| Formula | Symmetry | System | Theory | Remark | Result | lab value |
|---|---|---|---|---|---|---|
| NbRhSi | F4̄3m | - | PBEsol | without LO-TO splitting | highest phonon wavenumber at q = 0 (without LO–TO splitting) 295 cm-1 | - |
| 3R-NbSe2 | R3m | - | rVV10 | - | V/N 23 Å^3/atom | volume 21.62 Å³/atom (diffraction) |
| NiAs-type magnesium sulfide | - | - | PET-MAD-S 1.6 (machine-learned potential) | - | isotropic average of the lattice thermal conductivity tensor at 300 K 10.62 W/mK; basal-plane (⊥ c) lattice thermal conductivity at T = 300 K 10.04 W/mK; c-axis κ_lat at 300 K 11.77 W/mK; average κ_L at 300 K (isotopically pure) 11.26 W/mK | - |
| Ag₂PbO₂ (silver plumbite) | C2/c | ε_biax = +2.4% in the (010) plane, all other strains zero | HSE06 | - | theoretical smallest valence-to-conduction band gap at the same k-point 2.750 eV | - |
| Hf3CO2 | Immm | - | HISS+SOC | - | theoretical VBM–CBM gap 0.0 eV | - |
| InGa₂S₂ | R3m | - | PET-OMat-S (machine-learned potential) | - | formation energy from the elements -0.3 eV per atom | - |
| AgHg₂AlSe₄ | I4̄2m | - | PET-OMAD-S (machine-learned potential) | - | elastic constant C44 22.45 GPa; Poisson's ratio (Voigt–Reuss–Hill average) 0.366; longitudinal wave speed c_L in a polycrystal 3.351 km/s; polycrystalline transverse sound velocity 1.542 km/s; elastic Debye temperature θ_D 173.8 K | - |
| ErZrTi2P2 | I4mm | - | HSE12s | doubtful | V/N 18 Å^3/atom | - |
| BaCaZnCd | F4̄3m | same cell size and shape as BaCaZnIn | SCAN+rVV10 | - | density of states within about 0.2 eV of the Fermi energy 0.792 states/eV per atom; Fermi-surface average of v_F 4.389 10⁵ m/s | - |
| ZnSnO₃ (zinc metastannate) | Pnma | - | MACE-MPA-0 (machine-learned potential) | - | V/N 11 Å^3/atom | - |
| Pt₂CuAu | I4/mmm | same cell size and shape as Pt₂CuZn | LDA | - | theoretical VBM–CBM gap 0.0 eV | - |
| Ba₅TeSe₄ | Immm | - | DD-PBE0 | - | theoretical VBM–CBM gap 3.0 eV | - |
| Sr₃GeO | Imma | - | PBEsol | - | VRH shear modulus G 24.32 GPa; isotropic Young's modulus in the Voigt–Reuss–Hill (VRH) scheme 62.74 GPa; largest normal-mode wavenumber at the simulation cell's Brillouin-zone center 342.0 cm-1; Poisson's ratio (Voigt–Reuss–Hill average) 0.290; longitudinal wave speed c_L in a polycrystal 4.195 km/s; polycrystalline transverse sound velocity 2.283 km/s | - |
| graphite (carbon) | P6₃/mmc | [112̄0], [0001] shear strain component = +1.2% | r2SCAN+rVV10 | - | lowest q = 0 optical phonon frequency ν_opt (minus sign if imaginary) 47.02 cm-1 | - |
| Cs₂Hg₃Hf₂S₈ | P1̄ | - | PBEsol | without LO-TO splitting | highest phonon wavenumber at q = 0 (without LO–TO splitting) 374 cm-1 | - |
| TiTaW₄ | Cmmm | - | PBEsol | - | ρ(300 K) 8 μΩ·cm | - |
| Cu₂AgB | R3m | - | HISS | - | theoretical VBM–CBM gap 0.0 eV | - |
| SrGa₄Se₇ | C2/c | - | RS-DDH | - | theoretical smallest valence-to-conduction band gap at the same k-point 2.076 eV | - |
| MgZn4Te5 | I-4 | - | PET-OMAD-S (machine-learned potential) | - | VRH shear modulus G 20.31 GPa; isotropic Young's modulus in the Voigt–Reuss–Hill (VRH) scheme 53.04 GPa; elastic constant C11 67.44 GPa; elastic constant C12 31.72 GPa; elastic constant C13 37.05 GPa; elastic constant C33 63.48 GPa | - |
| InPbO3 | P-31m | - | PBEsol | - | lowest q = 0 optical phonon frequency ν_opt (minus sign if imaginary) 32.33 cm-1 | - |
| TiPtAg | I4mm | - | BLYP | - | density of states within about 0.2 eV of the Fermi energy 0.555 states/eV per atom; Fermi-surface average of v_F 3.401 10⁵ m/s | - |
| ZnPd₂Al₄ | Cmmm | - | optB88-vdW | - | V/N 16 Å^3/atom | - |
| KBaSb | P6₃/mmc | - | r²SCAN | - | formation energy from the elements -1.0 eV per atom | - |
| VTiCN | R3m | at a pressure of 7.5 GPa | PBEsol | - | lowest q = 0 optical phonon frequency ν_opt (minus sign if imaginary) 211.9 cm-1 | - |
| CoPt₂Ni | P2/m | under biaxial strain of +1.2% in the (001) plane | LDA | - | V/N 13 Å^3/atom | - |
| MgB2GeN4 | I-42m | - | PBEsol | - | elastic constant C33 461.2 GPa; elastic constant C44 166.9 GPa; Poisson's ratio (Voigt–Reuss–Hill average) 0.254; longitudinal wave speed c_L in a polycrystal 10.10 km/s; polycrystalline transverse sound velocity 5.796 km/s; elastic Debye temperature θ_D 941.0 K | - |
| Na₂PdH₆ | Fm3̄m | under uniaxial strain of +1% in the [001] direction | r²SCAN | - | static k value 7 | - |
| ScLa₂Zn₃ | P4/mmm | - | PBEsol | - | formation energy from the elements -0.3 eV per atom | - |
| TiPt₆Pd | P4/mmm | ε_biax = +2% in the (001) plane, all other strains zero | EAM (force field) | - | total energy per atom referenced to zero strain 18.28 meV per atom; mean biaxial stress (tension positive) 8.938 GPa | - |
| V₃TiC₂Ge₂ | P3m1 | - | r2SCAN+SOC | doubtful | density of states within about 0.2 eV of the Fermi energy 0.578 states/eV per atom | - |
| Sc3Al | I4/mmm | on the lattice of Sc3Ga | PBEsol | - | density of states within about 0.2 eV of the Fermi energy 1.181 states/eV per atom; Fermi-surface average of v_F 1.973 10⁵ m/s; Drude plasma energy ħω_p averaged over directions 2.870 eV; ħω_p,ab 2.582 eV; unscreened plasma frequency along c 3.372 eV; ρ_0λ averaged over transport directions 16.30 10⁻¹⁶ Ω m² | - |
| Zn₂Ge₂P₃Sb | C2 | - | HISS+SOC | - | V/N 22 Å^3/atom | - |